Computed values

Q: What does r2SCAN+D3(BJ) give for orthorhombic In3B3N4P2 (space group No. 38)?
A: The computed VBM–CBM gap is 0.00 eV.

Q: What does TASK give for KSbI4 (space group C2/m) (remark: doubtful)?
A: The electron effective mass is 0.64 m_0.

Task: estimate the DFT (PBEsol) result for orthorhombic GaAl4As4Sb (space group No. 44).
Answer: computed VBM–CBM gap 0.86 eV

Q: What does LDA+SOC give for Heusler NbCo2Al (under uniaxial strain of -0.5% in the [001] direction)?
A: The density of states within about 0.2 eV of the Fermi energy is 0.759 states/eV per atom, the maximum site-projected spin moment is 0.824 μB and the maximum absolute local orbital moment is 0.031 μB.
In experiments on unstrained NbCo2Al (Fm-3m), the ordered moment is 0.67 μB (for Co).